ErNi₂P₂ [I4/mmm, No. 139] was studied in r2SCAN+SOC, where its density of states within about 0.4 eV of the Fermi level equals 0.740 states/eV per atom, its largest spin moment on one atom equals 2.694 μB and its largest orbital moment on one atom, in size equals 1.023 μB.
A niobium substitutional on titanium in ε-dititanium nitride [P4₂/mnm, No. 136] (1 of 16 replaced) was studied in DFT-r2SCAN, where its density of states within about 0.4 eV of the Fermi level equals 0.463 states/eV per atom.
A hafnium substitutional on zirconium in O₂PbZr₂ [I4/mmm, No. 139] (10% Hf-doped) was studied in r2SCAN+rVV10, where its density of states within about 0.4 eV of the Fermi level equals 0.414 states/eV per atom.
Within DFT-PBEsol, AlGa₃Mn₁₆Ti₄ [P4̄3m, No. 215] is found to have a density of states within about 0.4 eV of the Fermi level of 1.257 states/eV per atom, a spin polarisation near the Fermi level of 0.45 % and a largest spin moment on one atom of 0.011 μB.
Within BEEF-vdW, PdIn [Pm-3m] is found to have a density of states within about 0.4 eV of the Fermi level of 0.341 states/eV per atom.
An indium substitutional on vanadium in L12 Rh₃V (1 of 8 replaced) was studied in DFT-PBEsol, where its density of states within about 0.4 eV of the Fermi level equals 0.763 states/eV per atom.
Within DFT-r2SCAN, Pd8SbTe2 [C2/m] is found to have a density of states within about 0.4 eV of the Fermi level of 0.445 states/eV per atom.
Within DFT-r2SCAN, a molybdenum substitutional on chromium in Cr₄GaW [F4̄3m, No. 216] (1 of 16 replaced) is found to have a density of states within about 0.4 eV of the Fermi level of 0.627 states/eV per atom.
Within BEEF-vdW, cubic BaFeO₃ [Pm3̄m, No. 221] is found to have a density of states within about 0.4 eV of the Fermi level of 0.274 states/eV per atom, a spin polarisation near the Fermi level of -24.17 % and a largest spin moment on one atom of 2.903 μB.
Within DFT-r2SCAN, a cobalt substitutional on gold in Au₂Nb₃ [I4/mmm, No. 139] (10% Co-doped) is found to have a density of states within about 0.4 eV of the Fermi level of 0.690 states/eV per atom.
Within DFT-r2SCAN, ScTiCu4Ga2 [P4/mmm] is found to have a density of states within about 0.4 eV of the Fermi level of 0.503 states/eV per atom, a spin polarisation near the Fermi level of 25.72 % and a largest spin moment on one atom of 0.686 μB.
Within DFT-r2SCAN, a niobium substitutional on molybdenum in CuMo [P4/mmm, No. 123] (1 of 16 replaced) is found to have a density of states within about 0.4 eV of the Fermi level of 0.675 states/eV per atom.
Within AM05, Bi substituting for Ge in YGeS [I4/mmm] (1 in 10) is found to have a density of states within about 0.4 eV of the Fermi level of 0.350 states/eV per atom.
Nb₂PdSe₆ [C2/m, No. 12] was studied in rVV10, where its density of states within about 0.4 eV of the Fermi level equals 0.250 states/eV per atom.
trimanganese silicide (Mn₃Si) [Fm3̄m, No. 225] was studied in rev-vdW-DF2 (remark: doubtful), where its density of states within about 0.4 eV of the Fermi level equals 0.988 states/eV per atom, its spin polarisation near the Fermi level equals 63.50 % and its largest spin moment on one atom equals 2.169 μB. In experiments on it, the ordered moment is 0.19 μB (single crystal, for Mn, single-crystal neutron diffraction).
Within DFT-HSE06, a magnesium substitutional on titanium in α-titanium(III) oxide (1 of 16 replaced) is found to have a density of states within about 0.4 eV of the Fermi level of 0.025 states/eV per atom.